Simulation summary

At the DFT-PBEsol level, PbSnPCl in R3m, rhombohedral shows a lowest zone-center optical phonon frequency (negative if imaginary) of 69.63 cm^-1.

At the DFT-r2SCAN level, alpha-platinic oxide in P6₃mc, hexagonal shows a computed smallest direct gap of 2.236 eV.

At the DFT-r2SCAN level, VRh₃ in Pm3̄m, cubic shows a cell volume per atom of 13.4 A^3/atom. In the lab, it shows a volume of 13.66 Å³/atom (diffraction).

At the MACE-MPA-0+D3(BJ) (machine-learned potential) level, niobium oxydiiodide (NbOI₂) in C2, monoclinic (under uniaxial strain of -1% in the [001] direction) shows a cell volume per atom of 27.5 A^3/atom.

At the DFT-PBE level, ordered Sc₀.₈Ga₀.₂N in R3̄m, rhombohedral shows a cell volume per atom of 11.2 A^3/atom.

According to HSE06+D3(BJ), Al₂NP in P3m1, trigonal (-0.75% (0001) biaxial strain) has a computed smallest direct gap of 0.162 eV.

According to DFT-PBE, rock-salt hafnium(III) nitride in Fm3̄m, cubic has a polycrystalline Poisson's ratio ν (Hill average) of 0.260, a v_L (polycrystal) of 5.884 km/s, a S-wave velocity of the polycrystalline material of 3.351 km/s and a Debye temperature from elastic wave velocities of 488.1 K. Measurements on HfN (Fm-3m) find a Poisson's ratio of 0.25 (cubic) and a Debye temperature of 421 K (B1, calorimetric, computed per mole of metal atoms, not per mole of all atoms, low-temperature specific heat).

At the SevenNet-l3i5 (machine-learned potential) level, CsCl-type TiFe shows a cell volume per atom of 12.9 A^3/atom. Experimentally, TiFe (Pm-3m) has a volume of 13.18 Å³/atom (diffraction).

According to DFT-PBEsol, Ti₂TaCo₆Al₃ in Pmm2, orthorhombic (+1.5% (001) biaxial strain) has a lattice parameter along the a axis of 3.403 Å, a unit-cell edge length b of 3.959 Å, a c-axis lattice parameter of 11.17 Å, a crystallographic density D_x of 7.850 g cm⁻³, an average nearest-neighbor distance of 2.466 Å and a smallest first-neighbour distance of tantalum of 2.518 Å.

According to DFT-PBE, TBCCO-2201 (Tl₂Ba₂CuO₆) in I4/mmm, tetragonal (under uniaxial strain of +1.5% in the [110] direction) has a cell volume per atom of 16.6 A^3/atom. Measurements on unstrained Tl2Ba2CuO6 (Cmce) find a volume of 15.87 Å³/atom (diffraction).

According to PBE+D3(BJ), BiSb₅Te₆ in P3m1, trigonal (under uniaxial strain of +0.5% in the [112̄0] direction) has a cell volume per atom of 31.5 A^3/atom.

At the DFT-r2SCAN level, aluminium monoselenide (AlSe) in I4/mcm, tetragonal shows a cell volume per atom of 23.8 A^3/atom.

According to SevenNet-0 (machine-learned potential), Mg₂CuGeO₄ in Cm, monoclinic has a cell volume per atom of 10.7 A^3/atom.

At the HSEsol level, fluorite-type tin(IV) oxide in Fm3̄m, cubic (using the ZrO₂ cell parameters) shows a computed band-gap energy of 1.54 eV. In the lab, SnO2 (P42/mnm) shows a band gap of 3.6 eV (n-type).

According to DFT-PBE, Cr₄PtSi in Pccm, orthorhombic has a magnetic moment per atom of 0.00 μ_B/atom.

At the AM05 level, rubidium hexafluoroantimonate (RbSbF₆) in R3̄, rhombohedral (-2.4% (101̄0) biaxial strain) shows a cell volume per atom of 17.3 A^3/atom.

According to PET-MAD-S 1.6 (machine-learned potential), TiSiC₂ in P3m1, trigonal (under uniaxial strain of +1% in the [0001] direction) (remark: without LO-TO splitting) has a highest phonon wavenumber at q = 0 (without LO–TO splitting) of 786 cm^-1.

At the DFT-r2SCAN level, Ca₄InBi in P4mm, tetragonal shows a N(E) within ~0.2 eV of E_F of 0.682 states/eV per atom.

According to DFT-PBEsol, TaVWC2 in R3m (on the lattice of HfVWC2) has a ρλ along the c-axis of 6.747 10⁻¹⁶ Ω m².

According to revPBE+D3(BJ), Ga₃P₂Sb in P3m1, trigonal has a B_0 of 69 GPa.

At the DFT-PBEsol level, TiCoBi in F4̄3m, cubic (remark: without LO-TO splitting) shows a highest phonon wavenumber at q = 0 (without LO–TO splitting) of 241 cm^-1.

At the SevenNet-l3i5+D3(BJ) (machine-learned potential) level, strontium titanium trioxide (SrTiO₃) in P4mm, tetragonal (remark: without LO-TO splitting) shows a highest phonon wavenumber at q = 0 (without LO–TO splitting) of 533 cm^-1. Experiment gives SrTiO3 (cubic perovskite, Pm-3m) a highest zone-centre phonon of 546 cm⁻¹ (earlier experimental reports).

According to SCAN, RhFe in Pm3̄m, cubic (using the CoFe cell parameters) has a magnetic moment per atom of 2.12 μ_B/atom. When unstrained RhFe (CsCl-type, Pm-3m) is measured, the saturation moment per atom is 1.85 μB (polycrystal, 52.0 at.% Rh; high-temperature ferromagnetic phase, extrapolated to 0 K, magnetization).

According to DFT-r2SCAN, HfZr3O8 in I4/mmm has a heat of formation of -3.70 eV/atom.

According to SevenNet-l3i5 (machine-learned potential), TiAlN₂ in P4̄m2, tetragonal has a cell volume per atom of 11.5 A^3/atom.

At the vdW-DF level, ordered Mg₀.₇₅Cd₀.₂₅F₂ in Cmmm, orthorhombic (under uniaxial strain of +1.5% in the [100] direction) (remark: doubtful) shows a harmonic mean of the directional hole effective masses of 1.671 m₀.

According to DFT-PBEsol, w-indium mononitride (-1.2% (112̄0) biaxial strain) has a total energy per atom referenced to zero strain of 3.117 meV/atom and an average in-plane stress (tensile positive) of -2.560 GPa.

At the DFT-PBE level, NaCl-type strontium monotelluride shows a computed smallest direct gap of 2.488 eV. When SrTe (Fm-3m) is measured, the smallest direct gap is 3.6 eV (optical spectroscopy).

According to DFT (LDA), a two-dimensional crystal of tin(II) oxide (SnO) (uniaxial strain of +0.75% in the sheet plane, transverse to the shortest primitive vector) has an electron affinity χ of 2.74 eV.

At the DFT-PBE level, molybdenum digermanide (MoGe₂) in Pnma, orthorhombic (under uniaxial strain of +2% in the [001] direction) shows a computed band-gap energy of 0.00 eV. Experimentally, unstrained MoGe2 (phase not stated) has a band gap of 0 eV (metallic, no gap).

According to DFT-r2SCAN, Cu₂MnGaTe₄ in I4̄, tetragonal has a magnetic moment per atom of 0.50 μ_B/atom.

According to DFT (LDA), MoGeSi in I4mm, tetragonal (under uniaxial strain of +0.75% in the [001] direction) has a cell volume per atom of 13.9 A^3/atom.